Nb2ZrC3 (Immm) was studied in r2SCAN+SOC, where its cell volume per atom equals 11.8 A^3/atom.
Within HSE03+SOC, NbRuIrCo (Pmmm) (-0.8% biaxial strain in the (001) plane) is found to have a cell volume per atom of 13.5 A^3/atom.
In experiments on In2O3 (R-3c), the volume is 12.61 Å³/atom (diffraction). corundum-type indium oxide (R-3c) was studied in HSEsol, where its cell volume per atom equals 12.4 A^3/atom.
Within r2SCAN meta-GGA, Hf4VRu (P4/mmm) (remark: not the ground state) is found to have a cell volume per atom of 19.2 A^3/atom.
Experiment gives PdSe2 (Pbca) at ambient pressure a volume of 21.20 Å³/atom (diffraction). Within PET-MAD-S 1.6 (machine-learned potential), 1T-PdSe2 (P-3m1) (at 5 GPa) is found to have a cell volume per atom of 18.7 A^3/atom.
Hf2PtAl3 (Cmmm) was studied in GGA-PBEsol, where its cell volume per atom equals 16.9 A^3/atom.
When NbSi2 (P6222) is measured, the volume is 14.60 Å³/atom (diffraction). NbSi2 (niobium disilicide) (Cmcm) was studied in MACE-MPA-0 (machine-learned potential), where its cell volume per atom equals 14.9 A^3/atom.
Within SOGGA, In2BiSbSe4 (P2/m) is found to have a cell volume per atom of 26.2 A^3/atom.
In experiments on WS2 (P63/mmc), the volume is 17.68 Å³/atom (diffraction). tungstenite (tungsten disulfide) (P63/mmc) was studied in BEEF-vdW, where its cell volume per atom equals 19.6 A^3/atom.
Mn2FeZn (P4/mmm) was studied in HSE06 hybrid DFT (remark: doubtful: it relaxed to a cell whose proportions differ from the given one's by over 8%), where its cell volume per atom equals 14.9 A^3/atom.
Within r2SCAN meta-GGA, Ca4Zr3O10 (I4/mmm) is found to have a cell volume per atom of 14.1 A^3/atom.
Within r2SCAN meta-GGA, SrPdH2 (R-3m) is found to have a cell volume per atom of 17.3 A^3/atom.
In experiments on VNi3 (I4/mmm), the volume is 11.31 Å³/atom (diffraction). Within DFT-LDA, VNi3 (Fmmm) is found to have a cell volume per atom of 10.5 A^3/atom.
Within rVV10, TiSnPtS6 (R3) is found to have a cell volume per atom of 21.4 A^3/atom.
AsVO4 (I41/amd) was studied in DFT-LDA, where its cell volume per atom equals 11.8 A^3/atom.
In the lab, NaBr (Fm-3m) shows a volume of 26.65 Å³/atom (305 K, diffraction). Within DFT-LDA, rock-salt NaBr (Fm-3m) is found to have a cell volume per atom of 24.6 A^3/atom.
Within GGA-PBEsol, PtAu2Zn (I-4m2) is found to have a cell volume per atom of 15.6 A^3/atom.
Within GGA-PBEsol, SiGe2S6 (Fdd2) (remark: doubtful: two programs disagree under PBEsol) is found to have a cell volume per atom of 26.9 A^3/atom.
Measurements on unstrained ZrSi2 (Cmcm) find a volume of 16.79 Å³/atom (diffraction). Within r2SCAN meta-GGA, ZrSi2 (zirconium disilicide) (Cmcm) (-1.5% uniaxial strain along [100]) is found to have a cell volume per atom of 16.6 A^3/atom.
Cu2InGaTe4 (I-4) (+0.75% biaxial strain in the (110) plane) was studied in GGA-PBEsol, where its cell volume per atom equals 28.4 A^3/atom.
In2Ga2N3As (Pmm2) (+2.4% biaxial strain in the (010) plane) was studied in HSE06 hybrid DFT, where its cell volume per atom equals 16.3 A^3/atom.
Within MACE-MPA-0 (machine-learned potential), Sc4BSe3 (Cmmm) is found to have a cell volume per atom of 19.0 A^3/atom.
TiRhPtAl (I-4m2) was studied in GGA-PBEsol, where its cell volume per atom equals 14.3 A^3/atom.
Within r2SCAN+D4, B4PAsSb2 (Pmm2) (at 3 GPa) is found to have a cell volume per atom of 14.8 A^3/atom.
Within r2SCAN meta-GGA, Hf2PdN (P63/mmc) is found to have a cell volume per atom of 15.2 A^3/atom.
Within HSE06 hybrid DFT, Ta2CSi (Pmn21) is found to have a cell volume per atom of 14.0 A^3/atom.
Within HSE06 hybrid DFT, ReNi5 (P-62m) is found to have a cell volume per atom of 11.0 A^3/atom.
HfTiAu2 (P4mm) was studied in TPSS, where its cell volume per atom equals 18.0 A^3/atom.
NbMo2 (P4/mmm) was studied in r2SCAN meta-GGA, where its cell volume per atom equals 16.3 A^3/atom.
Within HSE06 hybrid DFT, Pb5S2Se2Te (R3m) (+1% uniaxial strain along [0001]) is found to have a cell volume per atom of 29.3 A^3/atom.
Within r2SCAN meta-GGA, Pb2MgSSe2 (Imm2) is found to have a cell volume per atom of 25.6 A^3/atom.
Within HSE06 hybrid DFT, BaSrPd2Ge6 (Amm2) is found to have a cell volume per atom of 21.1 A^3/atom.